Y4N3 (R-3m) by r²SCAN, for the best-conducting or the mean polarisation (remark: above a zero of ε1 at 1.98 eV that is too damped to count) => lowest plasmon energy ħω_p (highest-conductivity or averaged polarization) 12.70 eV
orthorhombic Sr<sub>2</sub>MgAs<sub>2</sub> (Ibam, no. 72) by HSE06 => computed band gap 1.9 eV
(1 2 1) orthorhombic HfTaRe surface (Imma, no. 74) by r²SCAN => WF 4.1 eV
TiSe3 (P21/m) by HSE06 => computed minimum direct energy gap 0.71 eV
orthorhombic ScCrO<sub>3</sub> (scandium chromite) (Pnma, no. 62) by r²SCAN => ρ 4.85 g/cm^3, E<sub>compound</sub> − E<sub>competing</sub> phases 22 meV per atom, E<sub>coh</sub> 6.34 eV/atom
sillenite Bi<sub>12</sub>GeO<sub>20</sub> by r²SCAN => ε<sub>inf</sub> 5.67, frequency of the lowest-lying optical mode 45 cm-1, top of the phonon spectrum at Γ with the LO–TO correction applied 709 cm-1
cubic dimagnesium germanide by r²SCAN+rVV10 => computed band gap 0.4 eV; vs lab value: band gap 0.57 eV (CaF2 type, indirect, optical)
NaRuO2 (C2/m) by r²SCAN => atomic volume 11 Å3/atom; vs lab value: NaRuO2 (R-3m): volume 10.84 Å³/atom (diffraction)
T2-phase Ta<sub>5</sub>GeB<sub>2</sub> by r²SCAN => Fermi velocity (RMS average) 4.76 10⁵ m/s, unscreened plasma frequency along a 3.58 eV, ω<sub>p</sub>,b 3.58 eV, unscreened plasma frequency along c 3.49 eV
tetragonal MgGa<sub>2</sub>SnN<sub>4</sub> (I-42m, no. 121) by derived from AMSET without the carriers' screening of phonons (r²SCAN's bands fitted to HSE06's, with spin-orbit coupling), and from the phonons' Boltzmann equation (r²SCAN+rVV10) => n-type zT_max at 900 K with κ<sub>lat</sub> extrapolated from 300 K 0.021
orthorhombic ordered Cd<sub>0.2</sub>Zn<sub>0.8</sub>O (Cmc2<sub>1</sub>, no. 36), temperature: 300 by Boltzmann equation in r²SCAN => isotropic average of the lattice thermal conductivity tensor at 300 K (Boltzmann transport, r2SCAN meta-GGA) 10.93 W/mK, r2SCAN BTE phonon thermal conductivity κ<sub>ph</sub> in the direction of poorest heat conduction at 300 K 8.60 W/mK, ratio of largest to smallest principal lattice thermal conductivity at 300 K from the phonon Boltzmann equation at the r²SCAN level 1.65, mean relative phonon linewidth at 300 K (r2SCAN) 1.1 %, r2SCAN coherence fraction κ<sub>C</sub>/(κ<sub>P</sub> + κ<sub>C</sub>) at 300 K 3.41 %
(0 0 1) tetragonal Fe<sub>3</sub>Co<sub>7</sub> surface (P4/mmm, no. 123) by r²SCAN => surface energy 2.7 J/m^2
monoclinic RaSc<sub>2</sub>F<sub>8</sub> (C2/m, no. 12) by Boltzmann equation in r²SCAN => off-diagonal fraction κ<sub>OD</sub>/κ<sub>L</sub> at 300 K (BTE, r2SCAN) 23.00 %, ratio of largest to smallest principal lattice thermal conductivity at 300 K from the phonon Boltzmann equation at the r²SCAN level 1.41, r2SCAN BTE phonon thermal conductivity κ<sub>ph</sub> in the direction of poorest heat conduction at 300 K 2.12 W/mK, mean relative phonon linewidth at 300 K (BTE, r2SCAN) 4.90 %, r2SCAN direction-averaged lattice thermal conductivity κ<sub>L</sub> at 300 K 2.56 W/mK
(1 0 1) tetragonal ordered CdGe<sub>0.5</sub>Si<sub>0.5</sub>As<sub>2</sub> surface (I-4, no. 82) by r²SCAN+rVV10 => surface energy 0.8 J/m^2
1T-zirconium disulphide, temperature: 600, bands: hse06, carriers: holes, doping: 19 by strained cells' stresses (r²SCAN+rVV10) => P-wave modulus (AMSET input) 72 GPa
tetragonal CrTaO<sub>5</sub> (P4/n, no. 85) by r²SCAN+U+rVV10 => ρ 5.88 g/cm^3, E<sub>compound</sub> − E<sub>competing</sub> phases 113 meV per atom, electronic density of states at the Fermi level N(E<sub>F</sub>) 0.31 per eV per atom
tetragonal ordered BeTe<sub>0.5</sub>Se<sub>0.5</sub> (I-42d, no. 122) by AMSET without the carriers' screening of phonons (r²SCAN's bands fitted to HSE06's, with spin-orbit coupling) => polar optical phonon (POP) fraction of intrinsic hole scattering at 600 K 88 %, thermoelectric power factor (PF) anisotropy ratio, best/worst axis, with hole doping optimized for the best axis (AMSET, T = 600 K) 1.0, maximum p-type power factor along the best axis at 600 K from AMSET 17.4 μW/(cm K²), AMSET-predicted p-type electrical conductivity at a carrier density of 10¹⁹ cm⁻³ and T = 600 K 53 S/cm, AMSET-calculated mobility at 600 K for a hole concentration of 10¹⁹ cm⁻³ 33 cm2/V·s
tetragonal DyFe2Ge2 (I4/mmm, no. 139) by r²SCAN => ρ 8.40 g/cm^3, E<sub>compound</sub> − E<sub>competing</sub> phases -32 meV per atom, electronic density of states at the Fermi level N(E<sub>F</sub>) 0.31 per eV per atom
tetragonal La<sub>2</sub>Cu<sub>2</sub>In (P4/mbm, no. 127) by r²SCAN => net magnetization 0.0 μB per atom
orthorhombic Pm<sub>2</sub>Au<sub>5</sub> (Ibam, no. 72) by r²SCAN => median-to-maximum ratio of the plasma frequencies along the three principal axes 0.95, solar absorptivity of a planar surface 38 %, visible light transmittance of a film 10 nm thick 36 %, −Re(ε)/Im(ε) at a wavelength of 633 nm 0.49, reflectance at 633 nm 59 %, polarization contrast in reflectance at 633 nm 23 points
rhombohedral TlFeF<sub>6</sub> (R-3, no. 148) by r²SCAN => ρ 5.57 g/cm^3, E<sub>compound</sub> − E<sub>competing</sub> phases 27 meV per atom, E<sub>coh</sub> 3.79 eV/atom
Cu2InAlSe2S2 (P1) by r²SCAN's bands fitted to HSE06's (with spin-orbit coupling) => bandgap of the input band structure (HSE06 with SOC) 1.75 eV
hexagonal KZnAs (P-6m2, no. 187) by HSE06 => computed minimum direct energy gap 1.25 eV
(1 0 0) cubic Sc<sub>6</sub>ZrS<sub>8</sub> surface (Fm-3m, no. 225) by r²SCAN => surface energy 0.6 J/m^2